Calculated properties

Formula  Symmetry  System  experimental value  Theory  Theoretical smallest direct gap [eV]
CaMg2PBi  P3m1  +2.4% biaxial strain in the (11-20) plane  -  LAK  0.784
tetragonal SrHfO₃  I4/mcm  -  SrHfO3 (Pnma): band gap = 6.1 eV (film, spectroscopic ellipsometry)  GW (G0W0 from PBEsol)  5.887